Calculations on K$_2$CdSnO$_4$ (space group C2, No. 5) with hybrid DFT (HSE06) yield a calculated energy band gap of 3.23 eV.

Calculations on SrSnGeO5 (space group C2/c) with r2SCANh yield a formation energy per atom of -2.30 eV atom⁻¹.

Calculations on FeIr$_3$ (space group Pm$\bar{3}$m, No. 221) (j: 1.2, double counting: fixed, bands: r2scan, kelvin: 600) with r2SCAN+DMFT at 600 K with J = 1.2 eV and a fixed double counting, paramagnetic, with an assumed rate for phonons yield a DMFT resistivity in the paramagnetic state at 600 K of 30 μΩ-cm and a DMFT thermopower in the paramagnetic state at 600 K of 0.0 uV/K.

Calculations on rock-salt barium oxide (space group Fm$\bar{3}$m, No. 225) with a model fitted to full electron-phonon transport (PBEsol, on bands fitted to HSE06's, with spin-orbit coupling) yield an optimised power factor S²σ for hole doping (directional mean, model calibrated on full matrix elements) of 6.5 μW/(cm K²).

Calculations on MgHgTe2 (space group I-42d) (temperature: 300) with Boltzmann equation in r2SCAN yield an average κ$_L$ (r2SCAN, 300 K) of 0.799 W/m-K, a lowest directional κ$_L$ at 300 K (r2SCAN, phonon BTE) of 0.79 W/m-K, an anisotropy factor κ$_{lat}$(max)/κ$_{lat}$(min) at T = 300 K from the BTE with the r2SCAN meta-GGA of 1.04, an average frequency-normalised phonon linewidth at 300 K (Boltzmann transport, r2SCAN) of 4.46 % and a coherence fraction κ$_C$/(κ$_P$ + κ$_C$) at 300 K from r2SCAN BTE calculations of 10.39 %.

With Boltzmann equation in r2SCAN, we obtain for Rb2SiS3 (space group C2/m) a coherence fraction κ$_C$/(κ$_P$ + κ$_C$) at 300 K from r2SCAN BTE calculations of 22.69 %, an anisotropy factor κ$_{lat}$(max)/κ$_{lat}$(min) at T = 300 K from the BTE with the r2SCAN meta-GGA of 1.40, a lowest directional κ$_L$ at 300 K (r2SCAN, phonon BTE) of 0.53 W/m-K, an average frequency-normalised phonon linewidth at 300 K (Boltzmann transport, r2SCAN) of 6.25 % and an average κ$_L$ (r2SCAN, 300 K) of 0.60 W/m-K.

Calculations on LiOsF$_6$ (space group R$\bar{3}$, No. 148) with Meep, on r2SCAN with the gap of HSE06 yield a wire-grid polarizer extinction ratio at 193 nm of 15.4 dB and a TM transmittance of the wire-grid polarizer at 193 nm of 33 %.

With DFT (r2SCAN), we obtain for CaZn$_2$ (space group P6$_3$/mmc, No. 194) a density of 4.87 g/cm³, an energy relative to competing phases of 21 meV/atom, a cohesive energy per atom of 1.97 eV atom⁻¹ and a DOS at the Fermi level of 0.43 per eV per atom.

Calculations on Sc$_5$Te$_5$Se (space group C2/m, No. 12) with DFT (r2SCAN) yield a mean atomic volume of 26.4 Å3/atom.

Calculations on a (301)-oriented surface of RhCu$_8$ (space group I4/mmm, No. 139) with DFT (r2SCAN) yield a γ$_{surf}$ of 1.62 J m-2.

Calculations on Cu3BS4 (space group I-42m) with r2SCAN+rVV10 (remark: without scattering by electrons; metallic, and in good metals electrons carry most of the heat; the lattice part leaves out scattering by electrons, so may be too high) yield an electronic thermal conductivity at 300 K from the Wiedemann–Franz law (r2SCAN) of 23.00 W/m-K, a lattice thermal conductivity along the a axis at 300 K from the Boltzmann transport equation with r2SCAN of 11.44 W/m-K, a component of the lattice thermal conductivity tensor along b at 300 K (DFT-r2SCAN, BTE) of 11.44 W/m-K, a c-axis phonon thermal conductivity κ$_{ph}$ at T = 300 K (Boltzmann transport equation, r²SCAN meta-GGA) of 11.31 W/m-K, a Tr(κ$_L$)/3 of the isotopically pure material at 300 K (BTE, r2SCAN functional) of 11.58 W/m-K and a r2SCAN Boltzmann-transport lattice thermal conductivity κ$_l$ along the best-conducting direction at 300 K of 11.44 W/m-K.

Calculations on Ni$_3$V$_2$O$_8$ (nickel orthovanadate) (space group Cmce, No. 64) with r2SCAN with the gap of HSE06, with independent particles yield an extinction coefficient k of the film at 365 nm of 0.00 and a thin-film refractive index (n) at λ = 365 nm of 2.63.

With DFT (PBEsol), we obtain for Sc$_4$O (space group Cmce, No. 64) a formation energy per atom of -1.21 eV atom⁻¹.

Calculations on ZnAlON (space group Pmc2$_1$, No. 26) with an optimally tuned hybrid (PBE-based, with a spin-orbit correction) yield a calculated lowest direct band gap minus fundamental band gap from the optimally tuned hybrid of 0.43 eV.

With Boltzmann equation in r2SCAN+U, we obtain for Ca$_3$Cu$_2$O$_5$ (space group Immm, No. 71) (remark: without scattering by spins) a ratio of maximum to minimum directional lattice thermal conductivity at 300 K from the Boltzmann transport equation with r2SCAN+U of 1.45, a smallest principal value of the lattice thermal conductivity tensor at 300 K from the Boltzmann transport equation with r²SCAN+U of 6.03 W/m-K, an average lattice thermal conductivity at 300 K from the Boltzmann transport equation with r2SCAN+U of 7.42 W/m-K and an average κ$_{lat}$ (r2SCAN+U, 300 K, grain size 20 nm) of 4.44 W/m-K.

With DFT (r2SCAN), we obtain for Ca$_2$Ge$_3$O$_8$ (space group C2/m, No. 12) a density of 4.66 g/cm³, an energy relative to competing phases of 15 meV/atom and a cohesive energy per atom of 5.30 eV atom⁻¹.

Calculations on GeSb2Te4 (space group R3m) with hybrid DFT (HSE06) (remark: without spin-orbit coupling) yield a calculated energy band gap of 0.43 eV.

Calculations on Fe$_2$NiB (space group Pnma, No. 62) with DFT (r2SCAN) yield a highest magnetic moment on any atom of 2.50 Bohr magnetons, a magnetic polarization J of 1.55 T, an absolute value of the spin polarization at E$_F$ of 35 % and a ferromagnetic stabilization energy relative to the lowest competing magnetic order of 109 meV per magnetic atom.

With hybrid DFT (HSE06), we obtain for Ba2 La1 O6 Ru1 (space group #12) a calculated minimum direct energy gap of 2.55 eV and a calculated band gap with SOC of 2.41 eV.

Calculations on Zn$_5$SeS$_4$ (space group I$\bar{4}$, No. 82) with HSEsol yield a formation energy per atom of -0.95 eV atom⁻¹.

Calculations on TiCoGe (space group P-62m) with DFT (r2SCAN) yield an elastic shear modulus of 85 GPa and a modulus of elasticity in tension of 219 GPa.

With r2SCAN+rVV10, we obtain for BaSb2O(BO3)2 (space group P63/m) a bulk modulus B of 55 GPa.

With DFT (r2SCAN), we obtain for a (311)-oriented surface of NaSrHfSbO$_6$ (space group F$\bar{4}$3m, No. 216) a γ$_{surf}$ of 1.62 J m-2.

Calculations on Bi$_2$MgO$_5$ (space group Pbca, No. 61) with hybrid DFT (HSE06) yield a calculated energy band gap of 1.66 eV.

With DD-RSH-CAM with spin-orbit coupling, we obtain for argyrodite Cu$_8$SiS$_6$ a calculated energy band gap of 2.30 eV. Measurements on Cu8SiS6 (phase matching PDF 00-039-1198, Pmn21) find a band gap of 1.84 eV (film, photoluminescence).

With DFT (r2SCAN), we obtain for PbHf(BO3)2 (space group R-3) a total magnetic moment per atom of 0.00 μB/atom.

With DFT (r2SCAN), we obtain for a (110)-oriented surface of BaAu$_4$Al$_4$ (space group I4/m, No. 87) a γ$_{surf}$ of 1.02 J m-2.

With DFT (r2SCAN), we obtain for a (331)-oriented surface of L21 ScCu$_2$Al a work function Φ of 3.61 eV.

Calculations on La$_5$Bi$_4$Se (space group Immm, No. 71) with DFT (PBEsol) yield an elastic shear modulus of 30 GPa and a modulus of elasticity in tension of 77 GPa.

Calculations on Al1 Ge2 U1 (space group #123) (gap: HSE06, wavelength: 248, period: 100, width: 30, height: 150) with r2SCAN, with independent particles yield a thin-film refractive index (n) at λ = 248 nm of 2.30 and an extinction coefficient k of the film at 248 nm of 2.63.

With HSE06, on the structure from r2SCAN+rVV10, of the electrons alone, at long wavelengths, we obtain for Zn3Mn9O16 (space group P-4m2) a linear birefringence of 0.254 and a refraction index of 2.142.

Calculations on LiCa$_2$CuN$_2$ (space group P4$_2$/mnm, No. 136) with DD-r2SCANH with spin-orbit coupling yield a calculated energy band gap of 2.31 eV.